Calculated properties

According to TPSS, Co$_{2}$ZrSi$_{2}$ (space group I4/mmm) (-3% strain along the [100] axis, no transverse cell relaxation) has a density of states within about 0.2 eV of the Fermi energy of 0.445 states/eV per atom.

At the MS-PBEl level, VSn$_{2}$Se$_{6}$ (space group C2/m) (ε_[010] = +3%, uniaxial) shows a computed band gap of 0.0 eV.

According to r²SCAN, TaSi$_{3}$C$_{4}$ (space group Amm2) (pressurized to 6 GPa) has an atomic volume of 11 Å³ per atom.

According to r²SCAN, KIn$_{3}$Sb$_{2}$Te$_{2}$ (space group P$\bar{4}$m2) has a hole conductivity effective mass (directional harmonic mean) of 0.510 m_e.

According to SevenNet-0+D3(BJ) (machine-learned potential), Rb$_{4}$HfS$_{4}$ (space group I$\bar{4}$2m) has an atomic volume of 43 Å³ per atom.

At the rVV10 level, RbTaCl$_{6}$ (space group Cmme) (pressurized to 2.5 GPa) (remark: doubtful) shows an effective mass of electrons of 2.81 m_e.

At the r²SCAN level, SrNiTeO$_{6}$ (space group P312) shows an effective mass of electrons of 2.23 m_e.

At the PBEsol level, GaSeO (space group P1) shows a Poisson's ratio (Voigt–Reuss–Hill average) of 0.361, a v$_{L}$ (polycrystal) of 3.973 km/s, a v$_{t}$ (polycrystal) of 1.854 km/s and a Debye temperature from elastic constants of 243.5 K.

According to LDA, Li$_{2}$Ba$_{2}$SbBi (space group P$\bar{6}$m2) (+1.5% [0001]/[11$\bar{2}$0] shear strain) has a hole conductivity effective mass (directional harmonic mean) of 0.173 m_e.

According to BEEF-vdW, H$_{2}$Hg$_{2}$O$_{3}$ (space group P$\bar{3}$m1) has a density of states within about 0.2 eV of the Fermi energy of 0.306 states/eV per atom, an elastic tensor component C$_{11}$ of 68.15 GPa, an elastic tensor component C$_{12}$ of 49.00 GPa, an elastic tensor component C$_{13}$ of 14.52 GPa, an elastic tensor component C$_{33}$ of 35.20 GPa and an elastic tensor component C$_{44}$ of 1.56 GPa.

At the PET-OMat-S (machine-learned potential) level, Ag2HgBr2I2 (space group P1) shows a bulk elastic modulus of 10 GPa.

According to r2SCAN+SOC, BaCdZn2 (space group R3m) has a density of states within about 0.2 eV of the Fermi energy of 0.700 states/eV per atom and a mean Fermi velocity ⟨v$_{F}$⟩ of 4.367 10⁵ m/s.

According to r²SCAN, Nb3RhCo4Ir4 (space group P2/m) has an atomic volume of 14 Å³ per atom.

At the PBEsol level, AgInTe2 (space group I-42d) (+0.5% biaxial strain in the (100) plane) (remark: doubtful: the gap is so narrow that the bands may be crossed or inverted) shows a computed band gap of 0.1 eV. When unstrained AgInTe2 (I-42d) is measured, the band gap is 0.95 eV (photoconductivity).

According to PET-MAD-S 1.6 (machine-learned potential), Ca$_{3}$Ag$_{3}$SbP$_{2}$ (space group P$\bar{6}$) has a modulus of rigidity (Hill average) of 36.82 GPa, a VRH-averaged elastic modulus E of 92.18 GPa, an elastic tensor component C$_{11}$ of 108.1 GPa, an elastic tensor component C$_{12}$ of 40.38 GPa, an elastic tensor component C$_{13}$ of 37.08 GPa and an elastic tensor component C$_{33}$ of 111.9 GPa.

At the HSE06 level, Co$_{3}$Mo$_{2}$Al (space group P4/mmm) shows a lowest zone-center optical phonon frequency (negative if imaginary) of 122.0 cm⁻¹.